Compound & Space group & System & measured & Method & Remark & Result \\
\hline
Sc$_2$Ti$_2$BiSb & I4mm, #107 & - & - & r²SCAN & - & density of states within about 0.2 eV of the Fermi energy 1.099 states/eV per atom \\
Ta$_2$W$_2$Ru & C2/m, #12 & - & - & r²SCAN & - & density of states within about 0.2 eV of the Fermi energy 0.691 states/eV per atom \\
Cu3Au-type Mn$_3$Ge & - & -1% (001) biaxial strain & unstrained Mn3Ge (Pm-3m): ordered moment 0.87 μB (powder, for Mn, saturation magnetisation per Mn) & HSE06 & - & density of states within about 0.2 eV of the Fermi energy 0.581 states/eV per atom; spin polarization around the Fermi energy -54.87 %; max. atomic spin moment m$_s$ 4.321 μ_B \\
CdCu$_6$In & P-6m2, #187 & - & - & HSE06 & doubtful & density of states within about 0.2 eV of the Fermi energy 0.281 states/eV per atom \\
Pt$_5$SiP & P4/mmm, #123 & - & - & HSE12 & - & density of states within about 0.2 eV of the Fermi energy 0.269 states/eV per atom \\
TiTa$_2$Nb$_5$ & I4/mmm, #139 & fixed TiTa$_2$W$_5$ cell & - & LDA & - & density of states within about 0.2 eV of the Fermi energy 1.406 states/eV per atom \\
Ir$_5$Ni & P4/mmm, #123 & -2% (110) biaxial strain & - & r²SCAN & - & density of states within about 0.2 eV of the Fermi energy 0.902 states/eV per atom; elastic strain energy 21.28 meV atom⁻¹; average in-plane stress (σ$_{xx}$ + σ$_{yy}$)/2 (tensile > 0) -13.18 GPa \\
Ba$_2$Pt$_2$RhAuB$_4$ & C222, #21 & - & - & HSE06 & - & density of states within about 0.2 eV of the Fermi energy 0.245 states/eV per atom; shear modulus (VRH average) 47.97 GPa; VRH Young's modulus 121.6 GPa; Poisson's ratio (Hill) 0.268; longitudinal sound velocity v$_l$ (polycrystalline) 4.014 km/s; isotropic aggregate V$_S$ 2.261 km/s \\